Zr3V in Fm-3m by WC (remark: doubtful: it includes the strain energy of another functional's geometry) → formation energy from the elements 0.17 eV/atom
trigonal In3STe2 in P-3m1 by PBEsol → lowest q = 0 optical phonon frequency ν_opt (minus sign if imaginary) 60.69 cm-1
cubic AlCu2Ru in Fm-3m by r²SCAN+SOC → density of electronic states g(E) within roughly 0.2 eV on either side of the Fermi level 0.585 states/eV per atom, average v_F 3.841 10⁵ m/s
cubic FeNb4Ru3Sb4 in P-43m by PBEsol → Hill shear modulus 74.20 GPa, Hill Young's modulus E_H 196.4 GPa, highest Γ-point phonon frequency of the simulation cell 279.0 cm-1, energy relative to the composition-weighted average of NbFeSb and NbRuSb in their F-43m forms 10.43 meV atom⁻¹, polycrystalline Poisson's ratio ν (Hill average) 0.323, longitudinal sound velocity v_l (polycrystalline) 5.601 km s⁻¹
tetragonal CoRuSi2 in P4/mmm by PBE → mean atomic volume 11.7 Å³ per atom
wurtzite ZnO in P63mc, -2.4% biaxial strain in the (0001) plane by PET-MAD-S 1.6 (machine-learned potential) → mean atomic volume 11.5 Å³ per atom [lab value: unstrained ZnO (P63mc): volume 11.80 Å³/atom (diffraction)]
trigonal AlAsCW in P3m1 by r2SCAN → mean atomic volume 16.0 Å³ per atom
hcp Pb in P63/mmc by PBEsol → bulk modulus K 46 GPa [lab value: bulk modulus 46.63 GPa (hcp, high-pressure phase, extrapolated to zero pressure, diamond anvil XRD)]